HSE06 predicts that AlNiCu (P4mm) has an average volume per atom of 12.1 Å³/atom.

HSE06 predicts that orthorhombic In2Al2N3As (Pmm2, orthorhombic) has a calculated Eg of 0.00 eV.

HSE06 predicts that rhombohedral TiNbCuAl3 (R3m, rhombohedral) has a calculated Eg of 0.00 eV.

r2SCAN gives tetragonal InPtAl5 (P4/mmm, tetragonal) an average volume per atom of 18.0 Å³/atom.

HSE06 predicts that orthorhombic BaYAgTe3 (Cmcm, orthorhombic) has a calculated lowest direct bandgap of 1.706 eV.

PBEsol gives orthorhombic Ti3Mn3IrRh2Sn3 (Imm2, orthorhombic) a speed of sound (shear waves, polycrystal) of 3.104 km/s and an elastic Debye temperature θD of 423.2 K.

HISS gives Ba2Pt3 (P-3m1) a single-crystal elastic constant C33 of 29.08 GPa, a single-crystal elastic constant C44 of 1.91 GPa, a maximum zone-centre vibrational frequency of the computational cell of 165.2 cm^-1 and a Poisson's ratio (Hill) of 0.291.

r2SCAN predicts that tetragonal cadmium tin diarsenide (P-4m2, tetragonal) has a VRH shear modulus G of 24.95 GPa, an E_Hill of 65.10 GPa, a single-crystal elastic constant C11 of 92.98 GPa, a single-crystal elastic constant C12 of 27.69 GPa, a single-crystal elastic constant C13 of 44.49 GPa and a single-crystal elastic constant C33 of 80.48 GPa. In the lab, CdSnAs2 (I-42d) shows a Young's modulus of 75 GPa.

SCC-DFTB (tight binding) gives 3C-metallic silver ((111) biaxial strain, ε = -1.5%) an average volume per atom of 19.0 Å³/atom. When unstrained Ag (Fm-3m) is measured, the volume is 17.05 Å³/atom (293 K, diffraction).

MACE-MPA-0 (machine-learned potential) gives tetragonal K2MgSnS4 (I-42m, tetragonal) a single-crystal elastic constant C44 of 9.13 GPa, a Poisson's ratio (Hill) of 0.268, a longitudinal sound speed in the polycrystalline material of 4.011 km/s, a speed of sound (shear waves, polycrystal) of 2.258 km/s and an elastic Debye temperature θD of 251.6 K.

HSE12 gives rhombohedral GeSi8C (R3m, rhombohedral) an average volume per atom of 18.3 Å³/atom.

HSEsol predicts that monoclinic CdAlSiN3 (P21, monoclinic) has a calculated lowest direct bandgap of 4.246 eV.